formula	space group	case	theory	theoretical band gap [eV]	expt.
rhombohedral ordered In₀.₂₅Ga₀.₇₅P	R3m, No. 160	(0001) in-plane biaxial strain of +3%	PBEsol	0.7	-
cubic WO₃	-	(001) in-plane biaxial strain of -0.75%	GW (G0W0@PBEsol)	1.1	unstrained WO3 (P21/c): band gap 2.8 eV (approximate)
Mo2S3Se	P3m1	+1.2% uniaxial strain along [1-100]	HSE06@PBE	1.2	Mo2S3Se (alloy, P63/mmc): optical gap 1.79 eV (1 layer, photoluminescence)
zinc-blende AlP	F4̄3m, No. 216	(111) in-plane biaxial strain of -0.8%	PBEsol	1.4	unstrained AlP (F-43m): band gap 2.5 eV (300 K)